Simulation summary

Calculations on ordered Ga0.75Al0.25P (space group I-42m) (start: r²SCAN) with G0W0@r2SCAN yield a minimum direct gap from r²SCAN-based G₀W₀ of 2.51 eV and a G₀W₀/r²SCAN gap difference E_g(direct) − E_g(fundamental) of 0.04 eV.
Calculations on Sm2Ta2O7Cl2 (space group C2/m) (start: r²SCAN) with G0W0@r2SCAN (remark: 4f levels left out) yield a minimum direct gap from r²SCAN-based G₀W₀ of 5.40 eV and a G₀W₀/r²SCAN gap difference E_g(direct) − E_g(fundamental) of 0.25 eV.
With G0W0@r2SCAN, we obtain for Li3LaSb2 (space group P-3m1) (start: r²SCAN) a minimum direct gap from r²SCAN-based G₀W₀ of 1.22 eV and a G₀W₀/r²SCAN gap difference E_g(direct) − E_g(fundamental) of 0.82 eV.
Calculations on B3 MgTe (start: r²SCAN) with G0W0@r2SCAN yield a minimum direct gap from r²SCAN-based G₀W₀ of 4.36 eV and a G₀W₀/r²SCAN gap difference E_g(direct) − E_g(fundamental) of 0.03 eV. When it is measured, the band gap is 3.6 eV.